{"compound": "HgTe", "space_group": "P3221, no. 154", "system": "+1% biaxial strain in the (0001) plane", "method": "HSE06@PBE", "computed band gap [eV]": 1.24, "experiment": "unstrained HgTe (phase not stated): band gap = 0.0 eV (zero-gap material)"}
{"compound": "Ta3TiSi8", "space_group": "C222", "method": "MACE-MPA-0 (machine-learned potential)", "mean atomic volume [A^3/atom]": 14.4}
{"compound": "VO2", "space_group": "I4/m, no. 87", "system": "at 5 GPa", "method": "PBEsol", "maximum local spin moment [μB]": 1.004}
{"compound": "ordered Sc0.5Al0.5N", "space_group": "P4/mmm, no. 123", "method": "PBEsol", "elastic stiffness c33 [GPa]": 404.7, "elastic stiffness c44 [GPa]": 201.4}
{"compound": "Fe3Co4Ni5", "space_group": "Pmmm, no. 47", "method": "LDA", "magnetic moment [Bohr magnetons per atom]": 1.46}
{"compound": "MnCoB2", "space_group": "P21/m", "method": "SevenNet-l3i5 (machine-learned potential)", "enthalpy of formation [eV atom⁻¹]": -0.43}
{"compound": "Ag2Bi2Se3S", "space_group": "Imm2", "method": "LAK", "remark": "doubtful: the gap is so narrow that the bands may be inverted", "conduction-band effective mass [m0]": 0.19}
{"compound": "ordered AlP0.25Sb0.75", "space_group": "Pmm2, no. 25", "system": "+2% biaxial strain in the (001) plane, other dimensions held", "method": "PBEsol", "remark": "without LO-TO splitting", "highest phonon wavenumber at q = 0 (without LO–TO splitting) [cm^-1]": 374}
{"compound": "Ba2CuTeO6", "space_group": "I4/m, no. 87", "system": "on the lattice of Sr2CuTeO6", "method": "PBEsol", "isotropic aggregate VS [km s⁻¹]": 2.680, "ΘD (elastic) [K]": 385.9}
{"compound": "TiO2-II", "system": "+1% biaxial strain in the (010) plane, other dimensions held", "method": "PBEsol", "strain energy per atom [meV/atom]": 2.939, "average in-plane stress (tensile positive) [GPa]": 5.096}
{"compound": "inverse spinel Mg2SnO4", "space_group": "Imma", "system": "+1.5% shear strain between [010] and [001]", "method": "PBE+D3", "strain energy per atom [meV/atom]": 0.790, "shear component of the stress tensor [GPa]": 1.392}
{"compound": "NbSi3C2Ge2", "space_group": "Amm2", "method": "GFN1-xTB (tight binding)", "remark": "doubtful: it relaxed to a cell whose proportions differ from the given one's by over 8%; without LO-TO splitting", "highest phonon wavenumber at q = 0 (without LO–TO splitting) [cm^-1]": 865}
{"compound": "Ga4Al2P3As3", "space_group": "Cm, no. 8", "system": "+2% uniaxial strain along [010]", "method": "PBEsol", "conduction-band effective mass [m0]": 0.09}
{"compound": "TiNbAlC", "space_group": "P-6m2", "method": "PET-OMAD-S (machine-learned potential)", "bulk modulus [GPa]": 146, "experiment": "TiNbAlC (alloy, P63/mmc): bulk modulus = 183 GPa (synchrotron XRD in diamond anvil cell)"}
{"compound": "GeBi2Te4", "system": "isolated sheet", "method": "HSE06@PBE", "remark": "doubtful", "CBM depth below vacuum [eV]": 4.13}
{"compound": "Ir2CoNi5Si8", "space_group": "Pm, no. 6", "system": "at 3 GPa", "method": "PET-OMAD-S (machine-learned potential)", "mean atomic volume [A^3/atom]": 12.2}
{"compound": "FeSe", "space_group": "P4/nmm, no. 129", "method": "rev-vdW-DF2", "remark": "doubtful", "density of states N(E) averaged over approximately EF ± 0.2 eV [states/eV per atom]": 0.752, "avg. Fermi velocity vF [10⁵ m/s]": 2.489, "ΔE (vs. P63/mmc phase) [meV/atom]": -162.3}
{"compound": "Al2BN3", "system": "isolated sheet, +2% biaxial strain in its plane", "method": "HSE06@PBE", "computed smallest valence-to-conduction band gap at the same k-point [eV]": 4.246}
{"compound": "Sc2Y2AlN5", "space_group": "I4mm, no. 107", "method": "PET-OMat-S (machine-learned potential)", "mean atomic volume [A^3/atom]": 12.5}
{"compound": "Y2ScAlO6", "space_group": "P-6m2, no. 187", "system": "+1% biaxial strain in the (0001) plane, other dimensions held", "method": "HSEsol", "computed smallest valence-to-conduction band gap at the same k-point [eV]": 4.816}
{"compound": "quartz (SiO2)", "space_group": "P3121, no. 152", "system": "-3% biaxial strain in the (0001) plane", "method": "PBEsol", "mean atomic volume [A^3/atom]": 12.1, "experiment": "unstrained SiO2 (P3221): volume = 12.54 Å³/atom (diffraction)"}
{"compound": "SnGe4Si", "space_group": "C2", "method": "GFN1-xTB (tight binding)", "GH [GPa]": 32.29, "Young's modulus (Voigt–Reuss–Hill average) [GPa]": 80.33, "Poisson's ratio νH in the Hill approximation": 0.244, "empirical Vickers hardness estimate [GPa]": 4.875, "isotropic aggregate VP [km s⁻¹]": 4.202, "isotropic aggregate VS [km s⁻¹]": 2.445}
{"compound": "ordered CoGe0.25Si0.75", "space_group": "R3, no. 146", "system": "+1.5% biaxial strain in the (0001) plane", "method": "r2SCAN", "unit-cell parameter a [Å]": 6.348, "length of lattice vector c [Å]": 7.631, "crystal density [g/cc]": 7.345, "avg. NN distance rNN [Å]": 2.309, "shortest Ge–X distance (X in the first shell) [Å]": 2.326, "longest Ge bond length in the first coordination shell [Å]": 2.787}
{"compound": "Ge2V2Te5", "space_group": "P-3m1, no. 164", "system": "P-3m1 order with 43% unlike pairs", "method": "r2SCAN+rVV10", "magnetic moment [Bohr magnetons per atom]": 0.49}